Simulation summary

Task: estimate the EAM (force field) result for hexagonal AlCuCo2 (space group P-6m2) (remark: without LO-TO splitting).
Answer: highest optical phonon frequency at Γ 307 cm⁻¹

Q: What does PET-OMat-S (machine-learned potential) give for TiSi2C3 (space group I-4m2) (remark: without LO-TO splitting)?
A: The highest optical phonon frequency at Γ is 792 cm⁻¹.

Q: What does r2SCAN give for orthorhombic Al4P3As (space group Amm2) (remark: without LO-TO splitting)?
A: The highest optical phonon frequency at Γ is 431 cm⁻¹.

Q: What does LDA give for TiN (remark: without LO-TO splitting)?
A: The highest optical phonon frequency at Γ is 552 cm⁻¹.

Task: estimate the SevenNet-0 (machine-learned potential) result for tetragonal Pt5Ge2Si3 (space group P4/mmm) (remark: doubtful: it relaxed to a cell whose proportions differ from the given one's by over 8%; without LO-TO splitting).
Answer: highest optical phonon frequency at Γ 323 cm⁻¹

Task: estimate the rigid-ion Morse (force field) result for monoclinic MgGe3O7 (space group C2) (remark: without LO-TO splitting).
Answer: highest optical phonon frequency at Γ 959 cm⁻¹

Q: What does PBEsol give for trigonal AlGa2P2As (space group P3m1) (remark: without LO-TO splitting)?
A: The highest optical phonon frequency at Γ is 433 cm⁻¹.

Task: estimate the PET-OMat-S+D3(BJ) (machine-learned potential) result for trigonal GaIn2As3 (space group P3m1) (remark: without LO-TO splitting).
Answer: highest optical phonon frequency at Γ 244 cm⁻¹

Q: What does LAK give for tetragonal Cd2STe (space group P-4m2) (remark: without LO-TO splitting)?
A: The highest optical phonon frequency at Γ is 227 cm⁻¹.

Q: What does PBEsol give for SiTeO4 (space group Cmmm) (on the lattice of GeTeO4) (remark: without LO-TO splitting)?
A: The highest optical phonon frequency at Γ is 665 cm⁻¹.

Task: estimate the PBE result for orthorhombic TaBiBa2O6 (space group Pmm2) (biaxial ε_∥ = +4.5%, (100) plane) (remark: without LO-TO splitting).
Answer: highest optical phonon frequency at Γ 745 cm⁻¹

Q: What does PET-OMat-S (machine-learned potential) give for orthorhombic NiCo2Fe (space group Pmm2) (remark: without LO-TO splitting)?
A: The highest optical phonon frequency at Γ is 272 cm⁻¹.

Task: estimate the PBE result for rhombohedral TiCaO3 (space group R-3) (remark: without LO-TO splitting).
Answer: highest optical phonon frequency at Γ 674 cm⁻¹

Task: estimate the MACE-MPA-0 (machine-learned potential) result for tetragonal ZrHfCa2O6 (space group P4/mmm) (remark: without LO-TO splitting).
Answer: highest optical phonon frequency at Γ 833 cm⁻¹

Task: estimate the Vashishta (force field) result for alpha-quartz SiO2 (remark: without LO-TO splitting).
Answer: highest optical phonon frequency at Γ 576 cm⁻¹
When SiO2 (P3121) is measured, the highest zone-centre phonon is 1157 cm⁻¹ (1.5 K, infrared reflectivity fit).

Task: estimate the PET-OMat-S (machine-learned potential) result for LaBi2FeO6 (space group R3) (remark: without LO-TO splitting).
Answer: highest optical phonon frequency at Γ 554 cm⁻¹

Task: estimate the Stillinger-Weber (force field) result for trigonal Hg2SeTe (space group P3m1) (remark: without LO-TO splitting).
Answer: highest optical phonon frequency at Γ 206 cm⁻¹

Q: What does PET-OMat-S (machine-learned potential) give for orthorhombic RhCo (space group Cmcm) (remark: not the ground state; without LO-TO splitting)?
A: The highest optical phonon frequency at Γ is 289 cm⁻¹.

Q: What does LAK give for NbN (space group Fm-3m) (remark: without LO-TO splitting)?
A: The highest optical phonon frequency at Γ is 375 cm⁻¹.

Task: estimate the PBE+D3(BJ) result for In3GaSe2S2 (space group P3m1) (remark: without LO-TO splitting).
Answer: highest optical phonon frequency at Γ 295 cm⁻¹

Task: estimate the r2SCAN result for hexagonal Zn2CdO3 (space group P63mc) (+1.6% [0001] uniaxial strain) (remark: without LO-TO splitting).
Answer: highest optical phonon frequency at Γ 581 cm⁻¹

Q: What does MACE-MPA-0 (machine-learned potential) give for VGa2 (space group P6422) (remark: without LO-TO splitting)?
A: The highest optical phonon frequency at Γ is 228 cm⁻¹.

Task: estimate the PBEsol result for a 2D slab of SnZrS4 (remark: without LO-TO splitting).
Answer: highest optical phonon frequency at Γ 347 cm⁻¹

Q: What does revPBE give for tetragonal CdF2 (space group P42/mnm) (remark: without LO-TO splitting)?
A: The highest optical phonon frequency at Γ is 425 cm⁻¹.
As measured, CdF2 (Fm-3m) has a highest zone-centre phonon of 315 cm⁻¹ (300 K, Raman scattering).

Task: estimate the PET-OMat-S (machine-learned potential) result for hexagonal Al3Ga3Pd4La2 (space group P6/mmm) (remark: without LO-TO splitting).
Answer: highest optical phonon frequency at Γ 394 cm⁻¹

Task: estimate the MACE-MPA-0 (machine-learned potential) result for rhombohedral IrLaPb2O6 (space group R-3) (remark: without LO-TO splitting).
Answer: highest optical phonon frequency at Γ 611 cm⁻¹

Task: estimate the r2SCAN+D3(BJ) result for rhombohedral Al4GaP5 (space group R3m) (remark: without LO-TO splitting).
Answer: highest optical phonon frequency at Γ 488 cm⁻¹

Q: What does PBE+D3 give for InSe (space group R3m) (remark: without LO-TO splitting)?
A: The highest optical phonon frequency at Γ is 220 cm⁻¹.
As measured, it has a highest zone-centre phonon of 227 cm⁻¹ (gamma (layered), Raman).

Task: estimate the GFN1-xTB (tight binding) result for Al2PAs (space group R3m) (remark: without LO-TO splitting).
Answer: highest optical phonon frequency at Γ 419 cm⁻¹

Q: What does MACE-MPA-0 (machine-learned potential) give for tetragonal AuPtFe6 (space group P4/mmm) (remark: without LO-TO splitting)?
A: The highest optical phonon frequency at Γ is 209 cm⁻¹.

Q: What does CHGNet 0.3.0+D3(BJ) (machine-learned potential) give for trigonal GaInP2 (space group P3m1) ([11-20]–[1-100] shear strain: +1.5%) (remark: without LO-TO splitting)?
A: The highest optical phonon frequency at Γ is 307 cm⁻¹.
Experimentally, unstrained GaInP2 (alloy, F-43m) has a highest zone-centre phonon of 372 cm⁻¹ (infrared transmission).

Q: What does PBE give for Li2ZnOSe (space group P4/mmm) (-1.2% uniaxial strain along [100]) (remark: without LO-TO splitting)?
A: The highest optical phonon frequency at Γ is 524 cm⁻¹.